Computed values

Q: What does rev-vdW-DF2 give for TaFe$_4$Pd intermetallic [F-43m]?
A: The magnetic moment is 1.1 μB/atom.

Task: estimate the WC result for VMnIrNi intermetallic [Pmmm] (-2% uniaxial strain along [100]) (remark: doubtful).
Answer: magnetic moment 0.4 μB/atom

Task: estimate the PBEsol result for Mn$_3$CoRu$_5$Bi$_3$ intermetallic [Imm2].
Answer: magnetic moment 1.1 μB/atom

Task: estimate the LDA result for Pd$_3$FeCu$_2$ intermetallic [P4/mmm].
Answer: magnetic moment 0.6 μB/atom

Measurements on MnSe2 (P-3m1) find a saturation moment per atom of 1.3 μB (monolayer, film, approximate, MBE-grown on GaSe-seeded GaAs).
Q: What does rVV10 give for MnSe2 [P63/mmc] (on the lattice of VSe2)?
A: The magnetic moment is 0.8 μB/atom.

Task: estimate the r2SCAN+rVV10 result for CdI2-type vanadium diiodide [P-3m1] (+1.5% uniaxial strain along [1-100]).
Answer: magnetic moment 1.0 μB/atom

Experimentally, unstrained MnNi3 (Pm-3m) has a saturation moment per atom of 1.015 μB (ordered, annealed 3 weeks at 470 C, extrapolated to infinite field and 0 K, specific magnetization).
Task: estimate the PBEsol result for L12 MnNi3 [Pm-3m] (-2% uniaxial strain along [001]).
Answer: magnetic moment 1.1 μB/atom

Task: estimate the r²SCAN result for Co$_6$ZnGaPb$_4$ intermetallic [P6/mmm] (remark: doubtful: the cell isn't fully relaxed).
Answer: magnetic moment 0.8 μB/atom

Q: What does LDA give for NiAuAg$_2$ intermetallic [R3m] (remark: doubtful)?
A: The magnetic moment is 0.1 μB/atom.

Task: estimate the TASK result for the magnesium nickel oxide MgNiO$_2$ [Pmmm] (-4.5% uniaxial strain along [001]).
Answer: magnetic moment 0.0 μB/atom

Task: estimate the HSE06 result for MnW$_2$Co$_3$Pt$_3$Ni$_3$ [P-1].
Answer: magnetic moment 1.1 μB/atom

Task: estimate the PBEsol+SOC result for the zirconium titanium fluoride ZrTiF$_6$ [Fm-3m] (remark: not the ground state).
Answer: magnetic moment 0.2 μB/atom

Q: What does HLE16 give for CuAgS4O10 [P-1] (on the lattice of CuAgSe4O10)?
A: The magnetic moment is 0.0 μB/atom.

Q: What does optB88-vdW give for MoFeMn₂O₆ [R3, no. 146] (remark: doubtful)?
A: The magnetic moment is 1.0 μB/atom.

Q: What does LAK give for Ta$_2$AlCo$_5$ intermetallic [C222]?
A: The magnetic moment is 0.5 μB/atom.

Experiment gives Fe2CoSi (inverse Heusler Xa (Hg2CuTi type), F-43m) a saturation moment per atom of 1.248 μB.
Task: estimate the LDA result for the iron cobalt silicide Fe$_2$CoSi [I-4m2].
Answer: magnetic moment 1.2 μB/atom